Computed values

r²SCAN+U predicts that tetragonal Cu2 O3 Zn1 (space group I-4m2) has a bulk elastic modulus of 157 GPa. r2SCAN predicts that the (01-11) surface of trigonal Ca1 In1 Si1 (space group P3m1) has an E_surf of 0.5 J/m². r²SCAN+U predicts that the (113) surface of orthorhombic Hg1 Mn2 Ni1 O6 (space group Cmcm) has an E_surf of 1.0 J/m². PBEsol gives hexagonal C3 Nb3 Si1 (space group P63/mmc) a volume per atom of 12 Å³/atom. r2SCAN gives MoAlP (space group P4/nmm) a volume per atom of 14 Å³/atom. r²SCAN+U gives trigonal Ge1 O38 W18 (space group P3) a volume per atom of 11 Å³/atom. G0W0 from r²SCAN, with spin-orbit coupling where it matters, averaged at 300 K, over all directions predicts that Ra2ZrTiO6 (space group Fm-3m) has a direction-averaged hole mass from G0W0 of 1.13 m_0. r2SCAN gives wulfenite (PbMoO4) a calculated E_gap of 3.0 eV. r2SCAN gives hexagonal B1 Si2 Ti6 (space group P-62m) (spin-orbit: if heavy) an Allen-Dynes logarithmic average frequency ωln (r2SCAN, any SOC correction included) of 28.6 meV and a λ × mean-squared phonon energy from r2SCAN (SOC correction included, if any) of 224 meV². DD-RSH-CAM with spin-orbit coupling gives monoclinic O14 Si4 Sr1 Ta2 (space group Cm) a calculated E_gap of 7.7 eV. HSE06 gives DyInO3 (space group R-3) (remark: 4f levels left out) a calculated smallest valence-to-conduction band separation at the same k-point of 4.82 eV and a calculated energy gap including spin-orbit interaction of 4.50 eV. r²SCAN+rVV10 gives orthorhombic Ga1 N1 O4 (space group Pca21) a magnetic moment of 0.0 μB per atom. r²SCANh, of the electrons alone, at long wavelengths predicts that NaTaNb2O5F6 (space group C2/c) has a birefringence Δn of 0.435 and a refractive index n of 1.726. r2SCAN gives trigonal Hf2 Mg1 Pt2 Rh1 Sb3 (space group P3m1) a volume per atom of 21 Å³/atom. r²SCAN+U, quasi-harmonic to first order gives Zn5Be4Fe3Si6O24 (space group P1) a directionally averaged coefficient of linear thermal expansion αL at 300 K from r2SCAN+U of 4.3 10⁻⁶/K, a r²SCAN+U average coefficient of linear thermal expansion between 300 and 1000 K of 6.2 10⁻⁶/K, a Grüneisen γ (r²SCAN+U, 300 K) of 0.63 and a r2SCAN+U thermal pressure coefficient at 300 K of 1.68 MPa/K. AMSET without the carriers' screening of phonons (r²SCAN's bands fitted to HSE06's, with spin-orbit coupling) gives cinnabar HgTe (space group P3121) (temperature: 300, bands: hse06, carriers: holes, doping: 19) a μp at 300 K from AMSET of 13 cm²/(V s), an AMSET-calculated p-type mobility at 300 K along the axis with the second-highest mobility of 14 cm²/(V s), a ratio of POP to total scattering rate for holes in the pristine crystal at T = 300 K of 94 %, a 1/τ_POP (holes, pure crystal, 300 K) of 118.2 per ps, a hole mobility at p = 10¹⁹ cm⁻³ and 300 K (AMSET) of 13 cm²/(V s) and an electrical conductivity σ computed with AMSET for 10¹⁹ cm⁻³ hole doping at 300 K of 21 S/cm. As measured, HgTe (F-43m) has a hole mobility of 350 cm²/(V s) (298 K, intrinsic). r2SCAN predicts that hexagonal Hf2 Se1 (space group P63/mmc) has a mass per unit volume of 11.56 g/cm³, an E_compound − E_competing phases of -43 meV per atom, an E_coh of 6.02 eV atom⁻¹ and an electronic density of states at the Fermi level N(EF) of 0.35 per eV per atom. Boltzmann equation in r²SCAN predicts that rhombohedral B6 Ba7 O18 Th1 (space group R-3) (temperature: 300) has an average phonon linewidth-to-frequency ratio at 300 K from the Boltzmann transport equation with r2SCAN of 9.02 %. r²SCAN+U predicts that Ca2CuNi2V3O12 (space group C2/c) (remark: the magnetic order is undecided) has a magnetic moment of 0.0 μB per atom. HSE06 gives FeCrO3 (space group R3c) (temperature: 300) (remark: without scattering by spins) a lattice thermal conductivity along the most conductive direction at 300 K from the Boltzmann transport equation with HSE06 of 21.82 W m⁻¹ K⁻¹, an isotropic average of κl at 300 K in the absence of isotopic disorder (HSE06 Boltzmann transport calculation) of 20.60 W m⁻¹ K⁻¹, an a-axis lattice thermal conductivity at 300 K (BTE, HSE06) of 19.86 W m⁻¹ K⁻¹, a κ_lat along the b axis at 300 K from the phonon Boltzmann equation in HSE06 of 19.86 W m⁻¹ K⁻¹ and a lattice thermal cond. κ_latt ∥ c (T = 300 K, HSE06, Boltzmann eq.) of 21.82 W m⁻¹ K⁻¹. r²SCAN+rVV10 gives orthorhombic Ge1 O1 Sr3 (space group Pnma) a phonon thermal conductivity κph in the direction where it is highest, from the Boltzmann equation with r2SCAN at 300 K of 2.08 W m⁻¹ K⁻¹. QSGW predicts that chalcopyrite CdGeAs2 (space group I-42d) has a smallest direct gap from quasiparticle self-consistent GW of 0.65 eV. Experiment gives CdGeAs2 (I-42d) a band gap of 0.57 eV. r²SCAN+rVV10 gives AlSi8C8N (space group P3m1) a magnetic moment of 0.0 μB per atom. r²SCAN+U predicts that monoclinic K3 Ni2 O6 Sb1 (space group C2/m) has a mass per unit volume of 4.89 g/cm³ and an E_compound − E_competing phases of 8 meV per atom. phonons at Γ and the response to a field (r²SCAN) predicts that tetragonal Au1 Cu1 Si1 Te4 Zn1 (space group I-4) (temperature: 600, bands: hse06, carriers: holes, doping: 19) has a static dielectric constant used in AMSET of 14.5 and a polar phonon effective energy ħω_eff of 18 meV. r²SCAN+rVV10 gives the (120) surface of Ti3Ru2OsP3 (space group Pnma) an E_surf of 2.4 J/m². rev-vdW-DF2 gives trigonal H1 N2 W1 (space group P3m1) a mass per unit volume of 8.96 g/cm³, an E_compound − E_competing phases of 159 meV per atom and an electronic density of states at the Fermi level N(EF) of 0.52 per eV per atom. r2SCAN gives monoclinic As1 Fe1 Pt1 Sb5 (space group C2/m) a calculated E_gap of 0.0 eV. rev-vdW-DF2 predicts that rhombohedral S3 Sb2 (space group R-3m) has a ΔHf of -0.3 eV atom⁻¹. Measurements on S3 Sb2 (amorphous, orange) find a formation enthalpy of -36 kcal/mol (298 K). r2SCAN predicts that sillimanite (Al2SiO5) (space group Pnma) (temperature: 300) has a phonon thermal conductivity κph in the direction where it is highest, from the Boltzmann equation with r2SCAN at 300 K of 28.39 W m⁻¹ K⁻¹, a κL (avg., isotopically pure, 300 K, r2SCAN-BTE) of 18.83 W m⁻¹ K⁻¹, a Γ_4ph/Γ_total of heat-carrying phonons at 300 K (r2SCAN, BTE) of 8.4 %, a Λ50 at 300 K (phonon BTE, r2SCAN) of 55.0 nm, a r2SCAN phonon thermal conductivity in the a direction at 300 K from Boltzmann transport theory of 13.33 W m⁻¹ K⁻¹ and a BTE-calculated b-direction phonon thermal conductivity κph at 300 K in r2SCAN of 14.04 W m⁻¹ K⁻¹. Experimentally, it has a thermal conductivity of 9.11 W/(m K) (sillimanite, 298 K). r²SCAN+rVV10 gives rhombohedral Ca10 Li2 S18 Si4 Sr5 (space group R-3m) an E_compound − E_competing phases of 55 meV per atom. r²SCAN+U predicts that orthorhombic Ni1 O2 Pd1 (space group Pmna) has a bulk elastic modulus of 166 GPa.